DFT results

NaPS3 [#71] by HSE06 hybrid DFT → calculated VBM–CBM gap 2.59 eV
tungsten(III) oxide (W2O3) [#194] by HSE06+D3(BJ) → calculated VBM–CBM gap 0.00 eV
zinc-blende magnesium selenide [#216], (110) plane strained biaxially by +3% by HSE06 hybrid DFT → calculated VBM–CBM gap 3.25 eV; vs experiment: unstrained MgSe (zinc blende, F-43m): band gap = 4.05 eV (300 K)
Mg2CdHgZnSe5 [#8], keeping the Mg2CdHgZnS5 lattice by GGA-PBEsol → calculated VBM–CBM gap 1.28 eV
CsNaLiP [#160], keeping the CsNaLiAs lattice by GGA-PBEsol → calculated VBM–CBM gap 0.18 eV
MgV2Cl6 [#12] by HSE06+D3(BJ) (remark: not the ground state) → calculated VBM–CBM gap 4.01 eV
Ca2Hf3O8 [#12], +2.25% shear deformation between [100] and [010] by MS0 → calculated VBM–CBM gap 4.71 eV
Sr4Zr3PbO12 [#229], keeping the Ba4Zr3PbO12 lattice by r2SCANh → calculated VBM–CBM gap 3.71 eV
TiSnS4 [P3m1] by HSE06+D3(BJ) → calculated VBM–CBM gap 1.25 eV
strontium titanate (SrTiO3) [#148] by HISS → calculated VBM–CBM gap 6.19 eV; vs experiment: SrTiO3 (Pm-3m): band gap = 3.2 eV (bulk)
MgTl2Se4 [#111], keeping the MgIn2Se4 lattice by DFT-LDA → calculated VBM–CBM gap 0.23 eV
Sc3InN4 [#139], at 1.5 GPa by HSE06 hybrid DFT → calculated VBM–CBM gap 1.61 eV
Cd4TeSe3 [#215] by HSE06@PBE → calculated VBM–CBM gap 1.27 eV
MgZn2P2 [#164] by GW (G0W0 from HSE06) → calculated VBM–CBM gap 1.44 eV
MgCuZn2Se4 [#121] by r2SCAN+SOC → calculated VBM–CBM gap 0.00 eV
CdZn3O4 [#115] by PBEsol+SOC → calculated VBM–CBM gap 0.16 eV; vs experiment: CdZn3O4 (alloy, P63mc): band gap = 2.46 eV (film, near-band-edge luminescence)
Ba5SrS2Se4 [#12] by r2SCAN meta-GGA → calculated VBM–CBM gap 2.46 eV
BaMg2Bi2O8 [#148] by evGW@r2SCAN → calculated VBM–CBM gap 3.33 eV
ScGaN2 [#10] by RS-DDH → calculated VBM–CBM gap 2.28 eV
TlRbSe [#216] by DFT-LDA → calculated VBM–CBM gap 0.98 eV
LaZnAl [#44], (001) plane strained biaxially by -2% by HSE06 hybrid DFT → calculated VBM–CBM gap 0.00 eV
Ru5Al [#187] by OFR2 → calculated VBM–CBM gap 0.00 eV
ScGa2AlN4 [#115], (110) plane strained biaxially by -2% by WC → calculated VBM–CBM gap 2.20 eV
K2SF4Cl2 [I4/m] by evGW0@r2SCAN → calculated VBM–CBM gap 4.75 eV